First-principles data

PBEsol gives hexagonal Au3SrZn2 [P6/mmm] a resistivity ρ at 300 K of 14.0 μΩ·cm.
PBEsol gives Mg2AgAu4 [I4/mmm] a resistivity ρ at 300 K of 6.8 μΩ·cm.
r2SCAN gives trigonal CInNbV [P-3m1] a resistivity ρ at 300 K of 54.7 μΩ·cm.
r2SCAN predicts that hexagonal ordered ScTe0.5S0.5 [P6_3/mmc] (biaxially strained by -2.4% in the (0001) plane) has a resistivity ρ at 300 K of 26.8 μΩ·cm.
r2SCAN predicts that tetragonal Cu2IrZn [I4/mmm] has a resistivity ρ at 300 K of 11.1 μΩ·cm.
In the lab, unstrained NbC (Fm-3m) shows a resistivity of 35 μΩ cm (295 K, handbook value). r2SCAN gives rocksalt niobium carbide [Fm-3m] (+2% (110) biaxial strain, out-of-plane dimension fixed) (remark: doubtful) a resistivity ρ at 300 K of 35.5 μΩ·cm.
r2SCAN gives rhombohedral ordered CaMg1.5Zn0.5 [R-3m] a resistivity ρ at 300 K of 14.4 μΩ·cm.
PBEsol predicts that cubic Cd3Nb [Pm-3m] (using the NbIr3 cell parameters) has a resistivity ρ at 300 K of 5.3 μΩ·cm.